According to MACE-MPA-0 (machine-learned potential), rhombohedral RbBiO<sub>2</sub> (space group R-3m) has an isotropic shear modulus μ (Hill approximation) of 34.42 GPa, a Young's modulus (Voigt–Reuss–Hill average) of 87.69 GPa, a c<sub>11</sub> of 120.7 GPa, a c<sub>12</sub> of 42.37 GPa, a c<sub>13</sub> of 36.49 GPa and a c<sub>33</sub> of 110.4 GPa.
At the PET-MAD-S 1.6 (machine-learned potential) level, rhombohedral B<sub>5</sub>N<sub>4</sub>P (space group R3m) shows an isotropic shear modulus μ (Hill approximation) of 260.9 GPa, a Young's modulus (Voigt–Reuss–Hill average) of 603.3 GPa, a c<sub>11</sub> of 590.6 GPa, a c<sub>12</sub> of 103.2 GPa, a c<sub>13</sub> of 112.6 GPa and a c<sub>33</sub> of 828.4 GPa.
At the SevenNet-0 (machine-learned potential) level, ScGaAl2O6 (space group R3) shows an isotropic shear modulus μ (Hill approximation) of 94.74 GPa, a Young's modulus (Voigt–Reuss–Hill average) of 246.3 GPa, a c<sub>11</sub> of 357.1 GPa, a c<sub>12</sub> of 160.8 GPa, a c<sub>13</sub> of 121.9 GPa and a c<sub>33</sub> of 330.2 GPa.
According to MACE-MPA-0 (machine-learned potential), wurtzite BeO (space group P63mc) has an isotropic shear modulus μ (Hill approximation) of 123.4 GPa, a Young's modulus (Voigt–Reuss–Hill average) of 303.4 GPa, a c<sub>11</sub> of 379.2 GPa, a c<sub>12</sub> of 119.1 GPa, a c<sub>13</sub> of 73.12 GPa and a c<sub>33</sub> of 393.4 GPa. In the lab, it shows a shear modulus of 165 GPa (293 K, polycrystal average from single-crystal data), a Young's modulus of 350 GPa (ceramic, 99.5% BeO), a C11 of 460.6 GPa (wurtzite, 298 K, ultrasonic), a C12 of 126.5 GPa (wurtzite, 298 K, ultrasonic), a C13 of 88.5 GPa (at room temperature, on a single crystal) and a C33 of 494 GPa (bromellite, 298 K).